lead diselenide (I4/mcm) by PBEsol → volume 26 Å³/atom
RbMgTlF4 (I4mm), -1.2% biaxial strain in the (001) plane by PBEsol → volume 16 Å³/atom
Ge1 Ni1 Sn1 (F-43m) by PET-OMat-S (machine-learned potential) → volume 18 Å³/atom
Cr1 F5 Rb2 (P4/mmm), (001) in-plane biaxial strain of +1.5% by HSE03 → volume 20 Å³/atom; vs observed: unstrained Cr1 F5 Rb2 (Pnma): volume = 16.11 Å³/atom (diffraction)